Simulation summary

* CuO8TbW2 (P-1, triclinic): derived from the study of a defect (r2SCAN, against HSE06's band edges), and from the study of self-trapping (r2SCAN, with the carrier's self-interaction removed) reaction energy for replacement of a hole by a proton -0.07 eV
* GaN5O14 (C2, monoclinic), neutral missing O atom: r2SCAN+rVV10 vacancy-induced Δμ_tot 0.00 Bohr magnetons
* B3Ba4DyO10 (Cm, monoclinic): r2SCAN+rVV10 mass per unit volume 5.29 g cm⁻³, energy relative to competing phases 57 meV per atom
* Ag2CdSSe3Sn (P1, triclinic): r2SCAN+rVV10 atomic volume 26.3 Å³ per atom
* BeNb48Si15 (P1, triclinic), (010) surface plane: r2SCAN surface energy γ 2.55 J m-2
* GeIn2N4Zn (Pmn2_1, orthorhombic): HSE06 calculated electronic band gap 1.70 eV
* KC4ON3H2 (P2_1/c, monoclinic): r2SCAN+rVV10 mass per unit volume 1.68 g cm⁻³, energy relative to competing phases 193 meV per atom, E_coh 5.22 eV per atom
* O4Rb2SrZn2 (C2/m, monoclinic): r2SCAN atomic volume 17.9 Å³ per atom
* Ti4SnSb (I4mm): r2SCAN crystal elongation from the Wulff construction 1, flatness of the equilibrium crystal shape 1.312, Wulff area fraction of the main facet family 42 %, average surface energy γ_avg of the Wulff particle 1.28 J m-2, nanoparticle formation energy (size 5 nm) -0.243 eV per atom, degree of sphericity of the equilibrium crystal habit 0.90
* beta-Ga2O3 (C2/m): an optimally tuned hybrid (PBE-based) tuned short-range exact-exchange admixture 27.5 %, Wannier function spread (tuning orbital) 1.05 Å²
* LuIn7Si8O28 (C2), no spin: r2SCANh mass per unit volume 5.21 g cm⁻³
* GeTe3Zr (Pnma, orthorhombic): r2SCAN total magnetic moment per atom 0.00 μ_B/atom
* FePrSi2 (Cmcm, orthorhombic): r2SCAN mass per unit volume 5.81 g cm⁻³, energy relative to competing phases -5 meV per atom, density of states at the Fermi level 0.38 per eV per atom
* Ti4ON4 (I4/m): r2SCAN+rVV10 total magnetic moment per atom 0.00 μ_B/atom
* Cu3Mo2O9 (P-1, triclinic): HSE06 ΔEf -1.43 eV per atom
* NiO6RuY2 (P2_1/c, monoclinic): r2SCAN total magnetic moment per atom 0.00 μ_B/atom
* Ag2In2S5Zn (Cm, monoclinic), Bi-for-S substitution: the study of a defect in HSE06 (with r2SCAN's lattice and size correction) HSE06 donor charge transition level below the conduction band minimum 0.88 eV, HSE06 defect acceptor level above the VBM 1.26 eV, distance of the deepest charge transition level from the closer band edge, calculated with HSE06 0.41 eV
* O9Sb2Te3 (P2_1/c, monoclinic): HSE06 calculated electronic band gap 4.16 eV
* CaN4Ti3 (I4/mmm, tetragonal), (100) surface plane: r2SCAN *CH3 adsorption energy ΔE from r2SCAN 0.24 eV
* Al2GeMgN4 (Pmn2_1, orthorhombic): r2SCAN+rVV10 shear modulus μ 110 GPa, Young's modulus of elasticity 277 GPa
* CaIn2Se4 (Cccm, orthorhombic): r2SCAN+rVV10 ΔEf -1.12 eV per atom
* Hg3MgS4 (P-43m, cubic), interstitial S: the study of a defect in DD-RSH-CAM (with r2SCAN+rVV10's lattice and size correction) donor level below the CBM (DD-RSH-CAM) 0.70 eV, depth of the deepest CTL from the closest band edge (DD-RSH-CAM functional) 0.70 eV
* La2PdAl4Ge2 (I4/mmm): r2SCAN calculated electronic band gap 0.00 eV
* Nb8Os (I4/mmm, tetragonal): r2SCAN crystal elongation from the Wulff construction 1, flatness of the equilibrium crystal shape 1.03, average surface energy γ_avg of the Wulff particle 2.505 J m-2, nanoparticle formation energy (size 5 nm) 0.205 eV per atom, degree of sphericity of the equilibrium crystal habit 0.96
* LuO4V (Cmcm, orthorhombic), (011) surface plane: r2SCAN surface energy γ 0.87 J m-2
* Al8In8O32SnZn7 (Fmm2, orthorhombic): r2SCANh total magnetic moment per atom 0.00 μ_B/atom
* GaS (R-3m, rhombohedral): rev-vdW-DF2 atomic volume 22.0 Å³ per atom [measured: GaS (P63/mmc): volume = 21.57 Å³/atom (diffraction)]
* As3CaCu4 (P4/mmm, tetragonal), (102) surface plane: r2SCAN surface energy γ 0.44 J m-2
* CsOTl (C2/m, monoclinic): HSE06 calculated lowest direct bandgap 2.58 eV, calculated SOC-corrected band gap 2.17 eV
* Ba3Dy4O9 (R32, rhombohedral): r2SCAN bulk modulus B0 113 GPa
* SnWO4 (Pnna): r2SCAN mass per unit volume 7.36 g cm⁻³, energy relative to competing phases -2 meV per atom, E_coh 5.77 eV per atom
* CuInY (P-62m, hexagonal): r2SCAN lowest E_f (antisite pair) 0.82 eV